GaBPAs [R3m], +2.4% biaxial strain in the (0001) plane | hybrid DFT (HSE06) | strain component in the direction normal to (0001): -0.758 %
Cu₅MgBaP₂ [P4/mmm] | hybrid DFT (HSE06) (remark: doubtful: it includes the strain energy of another functional's geometry) | enthalpy of formation: -0.42 eV atom⁻¹
Ta2CoNiSi2 [R-3m] | DFT (r2SCAN) | density of states within about 0.2 eV of the Fermi energy: 0.756 states/eV per atom
Fe6Cu3PdNi2 [P4/mmm], -1.5% biaxial strain in the (001) plane | DFT (PBEsol) | density of states within about 0.4 eV of the Fermi energy: 0.826 states/eV per atom | spin polarization P close to the Fermi level: -44.77 % | largest on-site spin moment: 2.671 μ_B | strain energy per atom: 4.436 meV/atom | ⟨σ_∥⟩ (tension positive): -3.862 GPa
CdAgF₃ [Pm3̄m] | MGGAC | electron effective mass m*: 0.48 m_e
Si₉C₇ [P3m1], lattice parameters set to Ge₉C₇ values | optB88-vdW (remark: doubtful: a control may not isolate what it is meant to, or may not be quite as described) | density of states within about 0.4 eV of the Fermi energy: 0.173 states/eV per atom
CoAgNi5 [R3m], on the lattice of CoAgCu5 | DFT (PBEsol) | density of states within about 0.2 eV of the Fermi energy: 1.436 states/eV per atom | spin polarization P close to the Fermi level: -74.71 % | largest on-site spin moment: 1.805 μ_B
BiNi₄Ag₄ [I4/mmm] | PET-OMat-S (machine-learned potential) | bulk modulus B: 107 GPa
MoTa₂O₈ [Cmm2] | GW (G0W0 from PBE) | theoretical VBM–CBM gap: 2.51 eV
CuPdPtCo [P4mm], ↑↑↓ spin order | DFT (PBEsol) | density of states within about 0.4 eV of the Fermi energy: 1.177 states/eV per atom | spin polarization P close to the Fermi level: -13.63 % | largest on-site spin moment: 1.868 μ_B
Ag [Fm3̄m] | WC | volume: 16.8 Å³/atom [expt.: volume = 17.06 Å³/atom (diffraction)]
C₁₀H₆Tl₂F₄N₄ [C2/m], P = 2 GPa | HSE06+D3(BJ) | theoretical VBM–CBM gap: 2.97 eV
MgGeIn₂O₅ [P3m1] | DFT-LDA | electron effective mass m*: 0.24 m_e
NiZn2In [P63/mmc] | vdW-DF-cx | density of states within about 0.2 eV of the Fermi energy: 0.290 states/eV per atom
ordered GaSb₀.₅As₀.₅ [P6̄m2] | AM05 | density of states within about 0.4 eV of the Fermi energy: 0.417 states/eV per atom
ZrTi5S8 [Cmmm], -3% uniaxial strain along [001] | MACE-MPA-0 (machine-learned potential) | volume: 16.7 Å³/atom
Sn₃Sb₂Se₆ [P3̄1m] | DFT (PBEsol) | enthalpy of formation: -0.29 eV atom⁻¹
Ga₄NAs₃ [Cm] | DFT (PBEsol) | volume: 19.4 Å³/atom
ordered Mg₀.₂₅Hg₀.₅Zn₀.₂₅Te [R3m], ordered R3m structure with 30% unlike-atom pairs | hybrid DFT (HSE06) | theoretical VBM–CBM gap: 0.79 eV
YbRbBr₃ [Pm3̄m] | DFT (r2SCAN) (remark: 4f levels left out) | theoretical lowest direct bandgap: 5.118 eV
Co₂Ni₃Ru [P3m1] | PET-OMat-S (machine-learned potential) | volume: 11.5 Å³/atom
ordered Cd₂PdGa₀.₅Al₀.₅ [P6̄m2] | mBEEF (remark: doubtful: it includes the strain energy of another functional's geometry) | enthalpy of formation: -0.39 eV atom⁻¹
Cs2RbNbOF5 [I4mm], +1% biaxial strain in the (100) plane | SevenNet-0 (machine-learned potential) | volume: 21.9 Å³/atom
orthorhombic PdSi | PET-OMat-S (machine-learned potential) | volume: 15.1 Å³/atom [expt.: volume = 14.51 Å³/atom (diffraction)]